Computed values

Na6TePo2 (#71) by DFT (r2SCAN) -> volume 33.8 Å³/atom
Ca2Mg2Au4AlGa (#21), under biaxial strain of -3% in the (010) plane by PET-OMat-S (machine-learned potential) (remark: without LO-TO splitting) -> top optical phonon 318 cm-1
SrAg2PbCl6 (#148), ε_[1-100] = +1.5%, uniaxial by DFT-PBEsol (remark: without LO-TO splitting) -> top optical phonon 226 cm-1
Sr2Zn4GaSnGe2 (Amm2) by DFT-PBEsol -> energy of formation -0.39 eV/atom
Cd2Al2Se5 (#164), in the Mg2Al2Se5 lattice by PBEsol+D3(BJ) -> computed smallest direct gap 0.676 eV
Ni2Ga2Sn (#164), under biaxial strain of -3% in the (0001) plane by HSE03 -> volume 14.7 Å³/atom
CdGaAlSTeSe2 (#1) by DFT (r2SCAN) -> mean electronic relative permittivity 6.149, long-wavelength refractive index (mean over directions) 2.480
ScPt2In (#123) by SOGGA -> lowest optical phonon at the zone centre (negative if imaginary) 93.57 cm⁻¹
KAgF2 (#194), under biaxial strain of +1.5% in the (11-20) plane by DFT-PBEsol (remark: without LO-TO splitting) -> top optical phonon 335 cm-1
TaMo3Se7Te (#156) by optB88-vdW -> volume 22.4 Å³/atom
HgMoO4 (#15), under biaxial strain of -1.2% in the (100) plane by DFT (r2SCAN) (remark: doubtful: two programs disagree under PBEsol) -> lattice constant a 11.36 Å; vs lab value: HgMoO4 (C2/c): a = 11.282, b = 6.055, c = 5.154 Å (structure determination, on the paper's own axes)
TiNbNi (#46) by DFT (r2SCAN) -> density of states within about 0.2 eV of the Fermi level 1.023 states/eV per atom, Drude plasma energy (mean over directions) 3.171 eV, resistivity times mean free path, ρλ (mean over directions) 12.51 10⁻¹⁶ Ω m²
Pt9Al2Ga (#164) by PET-OMat-S (machine-learned potential) -> transverse speed of sound in a polycrystal 2.111 km/s, elastic Debye temperature 285.4 K
SrCu5 (#216) by PET-OMAD-S (machine-learned potential) -> volume 14.9 Å³/atom; vs lab value: SrCu5 (P6/mmm): volume 16.21 Å³/atom (diffraction)
NbTaMo4 (#65) by DFT (r2SCAN) -> density of states within about 0.2 eV of the Fermi level 0.409 states/eV per atom, Drude plasma energy (mean over directions) 6.976 eV, resistivity times mean free path, ρλ (mean over directions) 9.124 10⁻¹⁶ Ω m²
MgBePH (#156) by hybrid DFT (HSE06) -> lowest optical phonon at the zone centre (negative if imaginary) 166.8 cm⁻¹